Task: estimate the HSEsol result for Ca3GaO (Pm-3m).
Answer: bulk modulus 56 GPa

Q: What does SevenNet-l3i5 (machine-learned potential) give for orthorhombic indium bismuth oxide InBiO4 (Cmmm) ((001) biaxial strain, ε = +1.5%)?
A: The lowest zone-center optical phonon frequency (negative if imaginary) is 93.62 1/cm.

Q: What does DFT (r2SCAN) give for trigonal Mg2Be2SSe3 (P3m1)?
A: The heat of formation is -1.18 eV/atom.

Q: What does WC give for FePdCu2 (P4mm) (-1% uniaxial strain along [100])?
A: The magnetic moment is 0.76 μB per atom.

Task: estimate the DFT (LDA) result for tetragonal Al2S2Se (I4_1md).
Answer: heat of formation -1.05 eV/atom

Q: What does PET-OMat-S (machine-learned potential) give for orthorhombic cobalt digermanide (Cmce) ((001) biaxial strain, ε = +1.5%)?
A: The strain energy is 4.352 meV per atom and the average of the two in-plane principal stresses (tension taken as positive) is 3.119 GPa.

Q: What does DFT (r2SCAN) give for Rb2Li2GeO4 (C2/m)?
A: The ρ_calc is 4.787 g cm⁻³, the mean NN distance is 2.076 Å, the unit-cell edge length a is 11.71 Å, the cell parameter along the b axis is 3.193 Å, the c is 6.312 Å and the conventional unit-cell parameter β is 109.0 °.

Task: estimate the DFT (PBEsol) result for rhombohedral potassium rhodium sulfide KRhS2 (R-3m).
Answer: theoretical lowest direct bandgap 1.179 eV

Task: estimate the PET-OMAD-S+D3(BJ) (machine-learned potential) result for hexagonal aluminum monosulfide (P6_3/mmc) (at p = 3 GPa) (remark: without LO-TO splitting).
Answer: highest Γ-point phonon frequency 527 1/cm

Q: What does DFT (LDA) give for cubic Sc-Zr-Ru-Rh compound ScZrRuRh (F-43m)?
A: The heat of formation is -0.81 eV/atom.

Task: estimate the hybrid DFT (HSE06) result for hexagonal lutetium gold silicide LuAuSi (P6_3mc) (remark: without LO-TO splitting).
Answer: highest Γ-point phonon frequency 301 1/cm

Task: estimate the mBEEF result for tetragonal VZrCN (I4_1md).
Answer: average DOS within approximately ±0.2 eV of the Fermi level 0.561 states/eV per atom

Q: What does hybrid DFT (HSE06) give for Ti3Zn2In (P4/mmm)?
A: The average DOS within approximately ±0.2 eV of the Fermi level is 0.764 states/eV per atom.

Task: estimate the hybrid DFT (HSE06) result for cubic W-Ru-Zn compound WRu2Zn (Fm-3m) (at p = 2.5 GPa).
Answer: volume per atom 13.8 Å³ per atom

Q: What does DFT (PBEsol) give for hexagonal yttrium zirconium tin carbide YZrSnC (P6_3mc)?
A: The lowest zone-center optical phonon frequency (negative if imaginary) is 57.16 1/cm, the ρab (phonon-limited, 300 K) is 12.21 μΩ cm, the phonon contribution to the c-axis resistivity at 300 K is 186.7 μΩ cm, the λe-ph is 0.203 and the electronic MFP λe (T = 300 K) is 13.52 nm.

Q: What does DFT (LDA) give for orthorhombic zinc cadmium oxide Zn3CdO4 (Pmmm)?
A: The heat of formation is -1.68 eV/atom.

Q: What does MACE-MPA-0 (machine-learned potential) give for trigonal yttrium gallium germanide YGa2Ge2 (P-3m1)?
A: The heat of formation is -0.36 eV/atom.

Task: estimate the DFT (PBEsol) result for monoclinic Nb-Ir compound NbIr (P2_1/m).
Answer: average DOS within approximately ±0.2 eV of the Fermi level 0.694 states/eV per atom, average band velocity magnitude at EF 4.678 10⁵ m/s, Drude plasma energy ħω_p averaged over directions 5.678 eV and ρ0λ averaged over transport directions 8.742 10⁻¹⁶ Ω m²

Task: estimate the r2SCAN+rVV10 result for hexagonal manganese germanide Mn2Ge (P6_3/mmc) ((0001) biaxial strain, ε = -1%).
Answer: magnetic moment 2.09 μB per atom

Task: estimate the r2SCAN+SOC result for orthorhombic La-Au-Pt compound LaAu2Pt3 (Cmmm).
Answer: heat of formation -0.68 eV/atom

Q: What does DFT (PBEsol) give for tetragonal Ti-Rh-Al compound TiRh4Al3 (P4/mmm)?
A: The bulk modulus is 213 GPa.

Q: What does DFT (r2SCAN) give for CaFeBiHfO6 (R3) (remark: not the ground state)?
A: The heat of formation is -2.47 eV/atom.

Task: estimate the WC result for ZnTe (F-43m) (at 4 GPa).
Answer: volume per atom 25.9 Å³ per atom
As measured, ZnTe (F-43m) at ambient pressure has a volume of 28.22 Å³/atom (diffraction).

Task: estimate the r2SCAN+SOC result for trigonal hafnium niobium carbide Hf2NbC3 (P-3m1) (-0.8% uniaxial deformation along [0001]).
Answer: volume per atom 12.0 Å³ per atom

Task: estimate the DFT (r2SCAN) result for cubic potassium thallium zinc fluoride KTlZn2F6 (Fm-3m).
Answer: κl,avg (300 K) 1.923 W/m·K and Tr(κL)/3 at 300 K with zero isotopic mass variance 1.929 W/m·K

Q: What does DFT (r2SCAN) give for rhombohedral hafnium titanium nitride Hf2TiN2 (R3m) (at the lattice parameters of Hf2ZrN2)?
A: The c-axis resistivity–mean free path product is 21.22 10⁻¹⁶ Ω m².

Q: What does DFT (PBEsol) give for NiAs-type PtSn (P63/mmc) (-0.75% biaxial strain in the (0001) plane) (remark: without LO-TO splitting)?
A: The highest Γ-point phonon frequency is 189 1/cm.

Task: estimate the DFT (r2SCAN) result for hexagonal vanadium palladium silicide VPdSi (P6_3/mmc).
Answer: ρ_calc 7.256 g cm⁻³, mean NN distance 2.542 Å, unit-cell edge length a 4.207 Å, c 5.538 Å and mean distance d_avg of the 7 nearest atoms from the Pd site 2.631 Å

Task: estimate the optB88-vdW result for rhombohedral graphite (carbon) (at p = 3 GPa) (remark: doubtful: the k-mesh, or the interpolation on it, may be too coarse; without LO-TO splitting).
Answer: highest Γ-point phonon frequency 1555 1/cm
As measured, C (diamond, Fd-3m) at ambient pressure has a highest zone-centre phonon of 1332 cm⁻¹ (single crystal, T2g, Raman).

Q: What does DFT (PBEsol) give for monoclinic NaMg2InSeS3 (Cm)?
A: The electron effective mass is 0.25 m₀.

Q: What does DFT (LDA) give for orthorhombic Ca2MgSbAs (Cmc2_1)?
A: The electron effective mass is 0.31 m₀.

Q: What does DFT (r2SCAN) give for trigonal LaY2NO2 (P-3m1) (at the lattice parameters of LaSc2NO2)?
A: The ρab (phonon-limited, 300 K) is 10.68 μΩ cm, the phonon contribution to the c-axis resistivity at 300 K is 16.72 μΩ cm, the λe-ph is 0.258 and the electronic MFP λe (T = 300 K) is 16.09 nm.